LaRu2C2 (Fddd) by r2SCAN => calculated band gap E_g 0.0 eV
RbAlF4 (Pmmn) by HSE06 => calculated band gap E_g 9.6 eV
Bi24Nb2O41 (P222) by HSE06 => calculated band gap E_g 2.7 eV
CdSnAsP (I212121) by HSE06 => calculated band gap E_g 0.8 eV
Ti2AlC MAX phase (P63/mmc) by PBEsol => calculated band gap E_g 0.0 eV [experimental value: band gap = 0 eV (MAX phase, a metal, no gap)]
gallium(III) arsenide (GaAs) by HSE06 => calculated band gap E_g 1.4 eV [experimental value: band gap = 1.4 eV (zincblende)]
SrCaF4 (Cmc21) by HSE06 => calculated band gap E_g 8.2 eV
BT2 (BaTi2O5) (Pnma) by r2SCAN => calculated band gap E_g 3.3 eV [experimental value: BaTi2O5 (C2): band gap = 3.4 eV (single crystal, optical absorption edge)]
wurtzite-derived Zn3WN4 by G0W0 with spin-orbit coupling => calculated band gap E_g 3.8 eV [experimental value: band gap = 4.0 eV (powder, diffuse reflectance)]
ScTiNi2Sn2 (P-4m2) by r2SCAN => calculated band gap E_g 0.0 eV
CdI2-type silicon(IV) sulfide (P-3m1) by vdW-DF3-opt2 => calculated band gap E_g 1.3 eV
potassium fluorotrioxochromate(VI) (KCrO3F) (P1) by HSE06 with spin-orbit coupling => calculated band gap E_g 4.3 eV
CaZnSi3O8 (P-1) by HSE06 => calculated band gap E_g 6.1 eV
Ga2PbTe (I-42d) by r²SCAN+rVV10 => calculated band gap E_g 0.0 eV
bismuth(III) azide (Bi(N3)3) (P-1) by r²SCANh => calculated band gap E_g 3.3 eV
LaNdTe3 (Pnma) by HSE06 (remark: 4f levels left out) => calculated band gap E_g 0.6 eV
Sr4Rh3C5 (C2/m) by PBEsol => calculated band gap E_g 0.0 eV
Ga7AlO12 (P-1) by DD-RSH-CAM with spin-orbit coupling => calculated band gap E_g 6.0 eV
kesterite CZGS by HSE06 => calculated band gap E_g 1.9 eV [experimental value: band gap = 2.11 eV (10 K, optical transmission)]
indium metaphosphate (InP3O9) (Cc) by HSE06 => calculated band gap E_g 6.6 eV [experimental value: InP3O9 (phase not stated): band gap = 5.6 eV]
aluminate sodalite Sr4Al6O12Se by HSE06 => calculated band gap E_g 4.1 eV
zinc carbodiimide (ZnCN2) (I-42d) by DD-RSH-CAM with spin-orbit coupling => calculated band gap E_g 6.3 eV [experimental value: band gap = 4.32 eV (indirect gap)]
calcium monoaluminate (CaAl2O4) (P21/m) by DD-r²SCANH => calculated band gap E_g 8.7 eV
Cd3BeS4 (Pmn21) by TASK => calculated band gap E_g 3.3 eV